Computed values

Ti2Pd2Zn3 (C2/m) by DFT-r2SCAN -> permittivity at 633 nm (ε1) -1.8, permittivity at 633 nm (ε2) 23
Zr2Ru5AlB2 (P4/mbm) by DFT-r2SCAN -> quadrupole coupling size (Al) 3.09 MHz, highest NQR line (Al) 0.926 MHz, field gradient Vzz (B) 0.12 ×10²¹ V/m², field gradient's asymmetry (B) 0.72, quadrupole coupling size (B) 0.115 MHz, highest NQR line (B) 0.062 MHz
CoO3Yb (Pnma, orthorhombic) by r²SCAN+U shifted to the HSE06 gap -> onset of direct absorption at 1 per μm 3.17 eV, theoretical onset above band gap 0.03 eV, onset of direct absorption at 10 per μm 3.29 eV, direct absorption at 589 nm 0.00 per μm, efficiency of an ideal solar cell 0.5 μm thick by direct absorption 2.9 %
C6H20N4Si (P-1, triclinic) by r²SCAN+rVV10 -> energy above hull 201 meV/atom, cohesive energy 3.93 eV/atom, density 1.13 g/cm³
Co2FeSi (P4/mmm, tetragonal) by DFT-r2SCAN -> nearest neighbours (Co–Si) 2.40 Å, nearest neighbours (Co–Fe) 2.45 Å
K2AuTlO (P21/m) by r²SCAN+rVV10 -> electron effective mass 0.43 electron masses
CsCuS (Pnma, orthorhombic) by DFT-HSE06 -> theoretical least direct gap 2.54 eV, theoretical band gap with spin-orbit coupling 2.53 eV
B6Ca (Pm-3m, cubic) by DFT-r2SCAN -> volume 10.1 Å³ per atom; vs observed: volume = 10.17 Å³/atom (diffraction)
C2H9B7Sb2 (Pna21) by r²SCAN+rVV10 -> nearest neighbours (C–H) 1.09 Å, nearest neighbours (B–H) 1.19 Å, nearest neighbours (C–Sb) 2.23 Å
NaEu2Se3 (Immm) by r²SCAN+rVV10 -> field gradient Vzz (Na) -0.37 ×10²¹ V/m², field gradient's asymmetry (Na) 0.27, quadrupole coupling size (Na) 0.926 MHz, highest NQR line (Na) 0.469 MHz, field gradient Vzz (Eu) -0.77 ×10²¹ V/m², field gradient's asymmetry (Eu) 0.60
orthorhombic perovskite NaO3Os by DFT-r2SCAN -> field gradient Vzz (Na) -0.68 ×10²¹ V/m², field gradient's asymmetry (Na) 0.51, quadrupole coupling size (Na) 1.72 MHz, highest NQR line (Na) 0.898 MHz
C6CaN6O6Ra2 (R-3, rhombohedral) by DFT-r2SCAN -> electron mass (in the ab plane) 3.8 m_e, electron mass (along c) 4.4 m_e